Simulation summary

r2SCAN run on ordered W0.5Mo2.5Al (space group P-4m2, no. 115) finished: formation energy per atom = -0.23 eV atom⁻¹
r2SCAN run on Cr1.25W3.75Si3 (space group I4/mcm, no. 140), chemically disordered alloy finished: formation energy per atom = -0.17 eV atom⁻¹
r2SCAN run on platinum tetrafluoride (PtF4) (space group Fdd2, no. 43) finished: formation energy per atom = -1.44 eV atom⁻¹; vs experiment: formation enthalpy -1.412 eV per atom (at 298 K, by solution calorimetry)
r2SCAN run on W0.476Mo0.524Si2 (space group I4/mmm, no. 139), chemically disordered alloy finished: formation energy per atom = -0.40 eV atom⁻¹
r2SCAN+rVV10 run on Ca(H2SO4)2(HSO4)2 (space group P-1) finished: formation energy per atom = -1.50 eV atom⁻¹
r2SCAN run on Sc5Zr4N10 (space group C2/m, no. 12) finished: formation energy per atom = -2.00 eV atom⁻¹
r2SCAN+rVV10 run on Sr3Si0.25Ge0.75O (space group Pnma, no. 62), chemically disordered alloy finished: formation energy per atom = -1.61 eV atom⁻¹
r2SCAN run on La2Ni4GaSb3 (space group P-4m2, no. 115) finished: formation energy per atom = -0.75 eV atom⁻¹